According to r2SCAN meta-GGA, Nb4SbSe8 (space group F-43m) has a unit-cell parameter a of 10.71 Å, a crystallographic density Dx of 6.092 g cm⁻³, a mean nearest-neighbor separation of 2.589 Å and a shortest interatomic distance of 2.544 Å.

At the DFT (PBEsol) level, KSmF4 (space group Pnma) shows a unit-cell parameter a of 6.166 Å, a unit-cell parameter b of 3.674 Å, a lattice parameter c of 15.32 Å, a crystallographic density Dx of 5.079 g cm⁻³, a mean nearest-neighbor separation of 2.360 Å and a shortest interatomic distance of 2.241 Å. In the lab, it shows a = 6.24, b = 3.73, c = 15.57 Å (diffraction, on the paper's own axes).

At the r2SCAN meta-GGA level, bismuth substituting for tin in Ti3Sn (space group Pm-3m) (substituted fraction x = 1/8) shows a unit-cell parameter a of 4.162 Å, an average distance from the dopant site to its 12 nearest neighbors of 2.982 Å and a ΔV/V (per-atom volumes) of 0.521 %.

At the r2SCAN meta-GGA level, calcium substituting for strontium in α-Sr2VO4 (space group I4/mmm) (substituted fraction x = 1/10) shows a unit-cell parameter a of 3.786 Å, a lattice parameter c of 12.64 Å, an average distance from the dopant site to its 9 nearest neighbors of 2.602 Å and a ΔV/V (per-atom volumes) of -0.908 %.

According to r2SCAN meta-GGA, cadmium substituting for zinc in TiPd2Zn (space group I4/mmm) (doped with 11.1% cadmium) has a unit-cell parameter a of 3.971 Å, a lattice parameter c of 7.454 Å, an average distance from the dopant site to its 12 nearest neighbors of 2.799 Å and a ΔV/V (per-atom volumes) of 1.100 %.

At the r2SCAN meta-GGA level, sulfur substituting for nitrogen (next to 6 Hf) in Hf2ZrTiN4 (space group P3m1) (substituted fraction x = 1/16) shows a unit-cell parameter a of 3.136 Å, a lattice parameter c of 10.87 Å, an average distance from the dopant site to its 6 nearest neighbors of 2.422 Å and a ΔV/V (per-atom volumes) of 3.155 %.

According to r²SCAN+D3(BJ), Bi substituting for Te (site 3 of 6) in WMoSeTe3 (space group Pm) (8.33% Bi) has a unit-cell parameter a of 6.213 Å, a unit-cell parameter b of 3.411 Å, a lattice parameter c of 14.16 Å, an average distance from the dopant site to its 3 nearest neighbors of 2.865 Å and a ΔV/V (per-atom volumes) of -0.286 %.

According to r2SCAN meta-GGA, cadmium substituting for aluminum in Cu3Al (space group Pm-3n) (substituted fraction x = 1/8) has a unit-cell parameter a of 4.640 Å, an average distance from the dopant site to its 12 nearest neighbors of 2.706 Å and a ΔV/V (per-atom volumes) of 1.970 %.

At the r2SCAN meta-GGA level, Pt2Cu3 (space group P4_2/m) shows a unit-cell parameter a of 5.840 Å and a lattice parameter c of 3.840 Å.

At the DFT (PBEsol) level, IrCo3 (space group P-6m2) shows a unit-cell parameter a of 2.578 Å, a lattice parameter c of 16.14 Å, a crystallographic density Dx of 13.19 g cm⁻³, a mean nearest-neighbor separation of 2.482 Å and a shortest interatomic distance of 2.428 Å.

According to r2SCAN meta-GGA, CaCrF5 (space group C2/m) has a unit-cell parameter a of 7.551 Å, a unit-cell parameter b of 8.158 Å and a lattice parameter c of 7.554 Å.

At the r2SCAN meta-GGA level, germanium substituting for silicon in CaMnRuSi2 (space group I-4m2) (substituted fraction x = 1/10) shows a unit-cell parameter a of 4.010 Å, a lattice parameter c of 10.47 Å, an average distance from the dopant site to its 5 nearest neighbors of 2.491 Å and a ΔV/V (per-atom volumes) of 0.671 %.